First-principles data

With r2SCAN+rVV10, we obtain for Sr₂BiFeSe₅ (space group Pnma, #62) a volume per atom of 27.4 Å³/atom. Calculations on Ta15Rh40Ge8 (space group Cm) with revTPSS yield a volume per atom of 14.5 Å³/atom. Calculations on CuInSiS₄ (space group I-4, #82) with r2SCAN+rVV10 yield a volume per atom of 21.4 Å³/atom. With rev-vdW-DF2, we obtain for Ca₂Bi₂Te₅ (space group P-3m1, #164) a volume per atom of 33.7 Å³/atom. Calculations on YInSe₃ (space group R3m, #160) with HSE06 yield a volume per atom of 29.9 Å³/atom. With r2SCAN, we obtain for Li₃Ag₇Sn₂ (space group I4/mmm, #139) a volume per atom of 17.6 Å³/atom. With r2SCANh, we obtain for Sn₁₅TaTe₁₆ (space group R3m, #160) a volume per atom of 32.5 Å³/atom. With r2SCAN, we obtain for Ca2Ni12Si7 (space group P-6) a volume per atom of 12.6 Å³/atom. With r2SCAN+rVV10, we obtain for Ba12In3O4 (space group Im-3) a volume per atom of 34.7 Å³/atom. Calculations on Mn₃Co₄Si (space group I4/mmm, #139) with r2SCAN yield a volume per atom of 11.2 Å³/atom. With r2SCAN, we obtain for Fe₆Si₂B (space group P-62m, #189) a volume per atom of 10.7 Å³/atom. Calculations on Sc₂PtSi (space group Amm2, #38) with LDA yield a volume per atom of 17.6 Å³/atom. Experimentally, MgNi2Sb (Fm-3m) has a volume of 13.84 Å³/atom (diffraction). Calculations on L21 MgNi₂Sb with r2SCAN yield a volume per atom of 14.3 Å³/atom. With r2SCAN, we obtain for MnIrAl₂ (space group P4/mmm, #123) a volume per atom of 13.6 Å³/atom. With HSE06, we obtain for Rb3PbNb4(PO4)8 (space group Cm) a volume per atom of 16.1 Å³/atom. With r2SCAN, we obtain for Y₇Sc₂₄NbO₄₈ (space group R-3, #148) a volume per atom of 12.6 Å³/atom. Calculations on NdNi₆Ge₄ (space group P-6m2, #187) with LDA yield a volume per atom of 13.2 Å³/atom. With r2SCAN, we obtain for SrMg9Zn2 (space group I41/amd) a volume per atom of 23.0 Å³/atom. With r2SCAN, we obtain for SmBi₃O₆ (space group R3, #146) a volume per atom of 16.2 Å³/atom. With r2SCAN+rVV10, we obtain for Ag₂HgSiSeS₃ (space group Pc, #7) a volume per atom of 22.7 Å³/atom. With r2SCAN, we obtain for V₈C₆Se (space group Immm, #71) (spin-restricted) a volume per atom of 10.5 Å³/atom. Calculations on Y₂Si₃ (space group P-1, #2) with PBEsol yield a volume per atom of 19.6 Å³/atom. Calculations on ThAuAl₂ (space group Cmcm, #63) with r2SCAN yield a volume per atom of 21.4 Å³/atom. Experiment gives MoPt3Si4 (Pnma) a volume of 14.63 Å³/atom (297 K, diffraction). With PBEsol, we obtain for MoPt₃Si₄ (space group Pnma, #62) a volume per atom of 14.6 Å³/atom. Calculations on Er₂Ni₂Al (space group Immm, #71) with r2SCAN yield a volume per atom of 18.0 Å³/atom. With r2SCAN+rVV10, we obtain for BaLa₅Se₈ (space group I-4, #82) a volume per atom of 27.4 Å³/atom. With r2SCAN+U, we obtain for ZnNiAs₂O₇ (space group P2₁/c, #14) a volume per atom of 12.1 Å³/atom. With r2SCAN+rVV10, we obtain for AcSeBr (space group P2₁/c, #14) a volume per atom of 35.6 Å³/atom. Calculations on Tb₂Ir₂Cu (space group Immm, #71) with r2SCAN yield a volume per atom of 19.5 Å³/atom. With r2SCAN+rVV10, we obtain for 1T-GeTe2 (space group P-3m1) a volume per atom of 28.4 Å³/atom. With r2SCAN+rVV10, we obtain for TiWRe₂ (space group Fm-3m, #225) a volume per atom of 15.0 Å³/atom. As measured, Nd (P63/mmc) has a volume of 34.18 Å³/atom (diffraction). With r2SCAN, we obtain for fcc neodymium (space group Fm-3m, #225) a volume per atom of 35.5 Å³/atom.